DFT results

SevenNet-0 (machine-learned potential) run on orthorhombic MgCuO2 in #67, +3% strain along the [010] axis, no transverse cell relaxation finished: strain-induced change in total energy = 7.187 meV per atom, σ (uniaxial, tension positive) = 7.465 GPa
OFR2 run on ZrNiGe in P4/nmm finished: density of electronic states g(E) within roughly 0.2 eV on either side of the Fermi level = 0.500 states/eV per atom
rev-vdW-DF2 run on tetragonal FeBe3 in #123, -1.6% uniaxial deformation along [110] (remark: not the ground state) finished: density of electronic states g(E) within roughly 0.4 eV on either side of the Fermi level = 0.526 states/eV per atom, maximum site-projected spin moment = 0.947 Bohr magnetons, strain-induced change in total energy = 1.896 meV per atom, σ (uniaxial, tension positive) = -4.684 GPa
DFT (LDA) run on trigonal CsYCdI6 in #149 finished: formation enthalpy = -1.5 eV per atom
mBEEF run on tetragonal Rb5KO2Te in #123 finished: formation enthalpy = -1.1 eV per atom
DFT-r2SCAN run on Ga3P2As in Pmn21 finished: theoretical density = 4.554 g cm⁻³, average nearest-neighbour interatomic distance = 2.372 Å, unit cell dimension a = 3.905 Å, unit cell dimension b = 11.72 Å, unit cell dimension c = 5.511 Å, mean bond length between the Ga site and its 4 nearest neighbours = 2.391 Å
PET-OMat-S+D3(BJ) (machine-learned potential) run on trigonal Ca2SCl2 in #164 finished: formation enthalpy = -2.5 eV per atom
DFT (LDA) run on Ba2Bi3 in Immm, +1% biaxial strain in the (001) plane finished: density of electronic states g(E) within roughly 0.2 eV on either side of the Fermi level = 0.498 states/eV per atom
MACE-MPA-0 (machine-learned potential) run on tetragonal CaLaPd in #107 finished: modulus of rigidity (Hill average) = 14.27 GPa, E_VRH = 37.12 GPa, C11 = 63.45 GPa, C12 = 19.28 GPa, C13 = 19.29 GPa, C33 = 42.23 GPa
DFT-HSE06 run on tetragonal ordered Mg0.5Cd0.25Zn0.25Se in #111, constrained to the Mg2CdZnS4 lattice finished: calculated direct band gap = 3.232 eV
r²SCANh run on tetragonal ordered CuIn0.5Ga0.5S2 in #121 finished: calculated bandgap energy = 1.3 eV
DFT-PBEsol run on body-centered cubic Ba, ε_biax = -3% in the (001) plane finished: V/N = 57 Å³ per atom [experimental value: unstrained Ba (Im-3m): volume = 62.50 Å³/atom (5 K, diffraction)]
MACE-MPA-0 (machine-learned potential) run on tetragonal ordered KGa0.5Al0.5O2 in #82 (remark: without LO-TO splitting) finished: top zone-centre optical mode = 768 cm-1
DFT-r2SCAN run on La6Sb3SeS2 in C2/m finished: theoretical density = 5.952 g cm⁻³, average nearest-neighbour interatomic distance = 3.115 Å, unit cell dimension a = 14.07 Å, unit cell dimension b = 6.301 Å, unit cell dimension c = 8.897 Å, lattice angle β of the conventional cell = 108.3 °
DFT-PBEsol run on tetragonal InGa2PAs2 in #119 finished: conduction-band effective mass = 0.03 m_0
DFT-r2SCAN run on monoclinic HgPb2I2Cl2 in #8 finished: theoretical density = 5.641 g cm⁻³, average nearest-neighbour interatomic distance = 3.030 Å, unit cell dimension b = 4.517 Å, unit cell dimension c = 8.113 Å, lattice angle β of the conventional cell = 114.9 °, mean bond length at the Cl site for 3-fold coordination = 2.946 Å
DFT-r2SCAN run on thortveitite (Sc2Si2O7), ε_biax = +2.4% in the (001) plane finished: V/N = 12 Å³ per atom [experimental value: unstrained Sc2Si2O7 (C2/m): volume = 11.47 Å³/atom (diffraction)]
DFT-HSE06 run on cubic Pt2CuGa in #225 finished: V/N = 14 Å³ per atom
DFT-PBEsol run on trigonal SrCa2Te3 in #164 finished: static dielectric constant = 12
rigid-ion Morse (force field) run on ilmenite NiTiO3, +3% uniaxial deformation along [1-100] (remark: not the ground state) finished: strain-induced change in total energy = 7.147 meV per atom, σ (uniaxial, tension positive) = 7.173 GPa
DFT-PBEsol run on tetragonal ordered Mg0.2Cd0.8O in #82, -1.5% uniaxial deformation along [001] finished: strain-induced change in total energy = 0.285 meV per atom, σ (uniaxial, tension positive) = -0.387 GPa
DFT-r2SCAN run on tetragonal GaAl2P2Sb in #119 finished: unit cell dimension a = 4.026 Å, unit cell dimension c = 17.14 Å, theoretical density = 3.674 g cm⁻³, average nearest-neighbour interatomic distance = 2.436 Å, d_min(Al–first shell) = 2.401 Å, longest Al bond length in the first coordination shell = 2.605 Å
DFT-PBEsol run on tetragonal Y2ScGaN in #123 finished: K_0 = 103 GPa
SevenNet-l3i5 (machine-learned potential) run on monoclinic Ga2Si2O7 in #12 finished: V/N = 11 Å³ per atom
DFT-HSE06 run on trigonal ordered Ba0.5Sr0.5PdZn in #164 (remark: without LO-TO splitting) finished: top zone-centre optical mode = 167 cm-1
MS-B86bl run on rhombohedral In5AlP6 in #146 (remark: doubtful: it includes the strain energy of another functional's geometry) finished: formation enthalpy = -0.3 eV per atom
DFT-HSE06 run on LaSc2Ga2N5 in R-3m, on the lattice of YSc2Ga2N5 finished: calculated direct band gap = 1.474 eV
DFT-PBEsol run on hexagonal KLuO2 in #194 finished: C33 = 167.5 GPa, C44 = 35.55 GPa, ν_H = 0.248, longitudinal wave velocity of the polycrystalline aggregate = 4.981 km s⁻¹, transverse acoustic velocity v_T in polycrystalline form = 2.884 km s⁻¹, elastic Debye temperature θ_D = 386.1 K
DFT-r2SCAN run on monoclinic CuAgGe4P6 in #8 finished: theoretical density = 4.478 g cm⁻³, average nearest-neighbour interatomic distance = 2.303 Å, unit cell dimension a = 6.688 Å, unit cell dimension b = 11.46 Å, unit cell dimension c = 6.684 Å, lattice angle β of the conventional cell = 110.3 °
DFT-PBEsol run on monoclinic BaIn2TeSe3 in #5, -3% biaxial strain parallel to (100), zero out-of-plane strain finished: calculated direct band gap = 1.552 eV
HSEsol run on cubic NiCu4Sn in #216 finished: lowest zone-center optical phonon frequency (negative if imaginary) = 13.45 cm-1
DFT-HSE06 run on TiV4AlC2 in P-6m2 finished: formation enthalpy = -0.5 eV per atom